Calculated properties

With DFT (r2SCAN), we obtain for alpha-Ti (space group P63/mmc) (+1.5% biaxial strain in the (0001) plane, other dimensions held) a density of states within about 0.2 eV of the Fermi level of 0.928 states/eV per atom, a mean Fermi velocity of 3.125 10⁵ m/s, an energy relative to the unstrained cell of 6.597 meV/atom and a mean in-plane stress, positive in tension of 3.933 GPa.
Calculations on CuAlCr4S8 (space group F-43m) (at 12 GPa) with DFT-PBE yield a largest spin moment on one atom of 2.807 μB. Experimentally, CuAlCr4S8 (F-43m) at ambient pressure has an ordered moment of 2.2 μB (for Cr, 2 K, powder neutron diffraction).
Calculations on a free-standing 2D crystal of ZnHgBr4 (strained +3.6% along both in-plane axes) with DFT-PBE yield an electron affinity of 5.07 eV.
Calculations on In3AlP4 (space group Cm, no. 8) (under uniaxial strain of -0.8% in the [001] direction) with HSE06@PBE yield a calculated smallest direct gap of 1.836 eV. As measured, In3AlP4 (alloy, P63mc) has a band gap of 2.05 eV (nanostructure, 300 K, cathodoluminescence).
With PET-OMat-S (machine-learned potential), we obtain for CsCl-type RuAl a longitudinal speed of sound in a polycrystal of 6.416 km/s, a transverse speed of sound in a polycrystal of 3.497 km/s and an elastic Debye temperature of 486.9 K.
Calculations on ScBiO3 (space group Cc, no. 9) with PET-MAD-S 1.6 (machine-learned potential) (remark: doubtful) yield a volume of 13.7 Å³ per atom. Experiment gives ScBiO3 (C2) a volume of 13.73 Å³/atom (diffraction).
Calculations on HgBrI (space group P-4m2, no. 115) with PBE+D3(BJ) yield a hole mass (harmonic mean over directions) of 0.504 m_e.
Calculations on Na2La2Ti3O10 (space group I4/mmm) (at 2 GPa) with DFT-PBEsol yield a mean electron mass of 0.58 electron masses.
With WC, we obtain for KCaZrNbO6 (space group F-43m, no. 216) a calculated band gap of 2.37 eV.
Calculations on fluorite-type ScH2 (+2% (001) biaxial strain) with DFT (r2SCAN) yield a density of states within about 0.2 eV of the Fermi level of 0.231 states/eV per atom, a mean Fermi velocity of 5.788 10⁵ m/s, an energy relative to the unstrained cell of 4.213 meV/atom and a mean in-plane stress, positive in tension of 3.805 GPa.
Calculations on MoN (space group P6_3/mmc, no. 194) with DFT (r2SCAN) yield a density of states within about 0.2 eV of the Fermi level of 0.374 states/eV per atom.
With WC, we obtain for InAl2P3 (space group P3m1, no. 156) (-3.6% (0001) biaxial strain) a hole mass (harmonic mean over directions) of 0.307 m_e.
With DFT-PBEsol, we obtain for Fe2Co3Ni3 (space group P4mm) a density of 9.121 g/cm³, a mean distance to the nearest neighbour of 2.453 Å, a lattice constant a of 3.488 Å, a lattice constant c of 6.952 Å and a mean distance from the Ni site to its 12 nearest neighbours of 2.467 Å.
Calculations on InAl3O6 (space group R3) with DFT-PBE yield a calculated smallest direct gap of 3.840 eV.
With DFT (LDA), we obtain for InGaAl2O6 (space group Cm, no. 8) (+3% (010) biaxial strain) a mean electron mass of 0.28 electron masses.
With PET-MAD-S 1.6 (machine-learned potential), we obtain for LiBiTa2N4 (space group I-4m2, no. 119) (remark: without LO-TO splitting) a top optical phonon of 562 cm⁻¹.